We ran DFT-PBEsol on Ca4PCl5 (space group C2/m) (-1% uniaxial strain along [100]) and found that its static dielectric constant ε<sub>0</sub> is 7.6.

We ran PET-OMat-S (machine-learned potential) on orthorhombic MgSeTe<sub>4</sub>Zn<sub>4</sub> (space group Imm2, orthorhombic) and found that its lowest zone-centre optic mode frequency (negative when imaginary) is 37.25 1/cm, its isotropic average of the lattice thermal conductivity tensor at room temperature is 7.346 W m-1 K-1 and its κ<sub>l</sub>,avg (300 K, no isotope scattering) is 7.550 W m-1 K-1.

We ran DFT-PBEsol on Zr4Ge2CN (space group P-3m1) (on the lattice of Zr4Sn2CN) and found that its intrinsic resistivity at 300 K is 46.1 μΩ-cm.

We ran DFT-HSE06 on stannite Cu<sub>2</sub>HgSiTe<sub>4</sub> and found that its ΔE<sub>f</sub> is -0.24 eV atom⁻¹.

When trigonal potassium mercury indium bromide KHgInBr<sub>6</sub> (space group P312, trigonal) is calculated with DD-PBE0, the calculated lowest direct band-gap energy E<sub>dir</sub> is 4.363 eV.

When orthorhombic potassium sodium phosphide KNa<sub>2</sub>P (space group Pmmn, orthorhombic) is calculated with HSE03, the bulk modulus B is 18 GPa.

When trigonal Bi<sub>2</sub>GeSe<sub>6</sub>Si (space group P31m, trigonal) is calculated with rVV10, the hole effective mass (harmonic mean over directions) is 0.277 mₑ, the Hill-averaged shear modulus G<sub>H</sub> is 13.05 GPa, the VRH Young's modulus is 33.96 GPa, the highest Gamma-point phonon wavenumber of the calculated cell is 411.6 1/cm, the energy relative to the composition-weighted average of SiBiSe<sub>3</sub> and GeBiSe<sub>3</sub> in their P-31m forms is -0.562 meV atom⁻¹ and the Hill-averaged Poisson ratio is 0.301.

We ran DFT-r2SCAN on BaCaIn2AsP (space group C2/m) (on the lattice of BaCaAg2AsP) (remark: without LO-TO splitting) and found that its ω<sub>max</sub>(Γ) is 281 1/cm.

We ran OFR2 on Al (aluminum) and found that its average volume per atom is 15.9 A^3/atom. In the lab, Al (Fm-3m) shows a volume of 16.60 Å³/atom (diffraction).

When rhombohedral sodium lithium molybdenum fluoride NaLi<sub>2</sub>MoF<sub>6</sub> (space group R-3, rhombohedral) (-3% axial strain in the [0001] direction) is calculated with DFT-HSE06 (remark: without LO-TO splitting), the ω<sub>max</sub>(Γ) is 537 1/cm.

We ran DFT-r2SCAN on tetragonal cesium rubidium thallium chloride Cs<sub>2</sub>RbTlCl<sub>4</sub> (space group I4/mmm, tetragonal) (-2% axial strain in the [001] direction) and found that its average volume per atom is 38.4 A^3/atom.

We ran DFT-PBEsol on orthorhombic B<sub>3</sub>N<sub>2</sub>P (space group C222, orthorhombic) (external pressure of 6 GPa) and found that its lowest zone-centre optic mode frequency (negative when imaginary) is 362.9 1/cm, its isotropic average of the lattice thermal conductivity tensor at room temperature is 130.1 W m-1 K-1 and its κ<sub>l</sub>,avg (300 K, no isotope scattering) is 139.5 W m-1 K-1.

We ran DFT-r2SCAN on tetragonal cesium tin fluoride CsSn<sub>2</sub>F<sub>5</sub> (space group I4/mmm, tetragonal) and found that its calculated energy band gap is 3.49 eV.

When Mg5CdPt4Au2 (space group I4/mmm) is calculated with DFT-r2SCAN, the lowest zone-centre optic mode frequency (negative when imaginary) is 60.35 1/cm.

We ran DFT-PBEsol on Sc2In2AlN5 (space group R3m) and found that its static dielectric constant ε<sub>0</sub> is 38.3.

We ran DFT-r2SCAN on InAl4P5 (space group R3m) (remark: without LO-TO splitting) and found that its ω<sub>max</sub>(Γ) is 477 1/cm.